DFT results

compound & symmetry & system & expt. & method & volume [Å³ per atom] \\
\hline
hexagonal diamond silicon & P6$_{3}$/mmc, no. 194 & - & Si (Fd-3m): volume = 20.02 Å³/atom (diffraction) & GGA-PBEsol & 20.0 \\
LiC & Immm, no. 71 & - & volume = 11.99 Å³/atom (diffraction) & GGA-PBEsol & 11.6 \\
LaLuTaNbO$_{8}$ & P2, no. 3 & -1% biaxial strain parallel to (010) & - & r²SCAN & 12.7 \\
Fe3Co2Ni2 & Cm & +1.5% biaxial strain in the (010) plane & - & GGA-PBEsol & 11.1 \\
In4TeSe2S & Fmm2 & -2% biaxial strain in the (001) plane & - & PET-OMAD-S (machine-learned potential) & 26.4 \\
Hg$_{5}$S$_{4}$Se & R3m, no. 160 & - & - & PET-MAD-S 1.6 (machine-learned potential) & 26.9 \\
BiScN$_{2}$ & C2/m, no. 12 & - & - & revPBE & 14.6 \\
Li4CoCuIn2 & R3m & +0.75% biaxial strain in the (11-20) plane & - & GGA-PBEsol & 14.8 \\
Heusler MnCo$_{2}$Sb & Fm$\bar{3}$m, no. 225 & - & - & PET-OMat-S (machine-learned potential) & 13.5 \\
yttrium oxyselenide & I4/mmm, no. 139 & - & - & MACE-MPA-0 (machine-learned potential) & 17.9 \\
Ag$_{6}$GeCrS$_{8}$ & Pm, no. 6 & - & - & PET-OMat-S (machine-learned potential) & 22.5 \\
wurtzite zinc oxide & - & pressurized to 8 GPa & ZnO (P63mc) at ambient pressure: volume = 11.90 Å³/atom (293 K, diffraction) & PET-OMAD-S (machine-learned potential) & 11.2 \\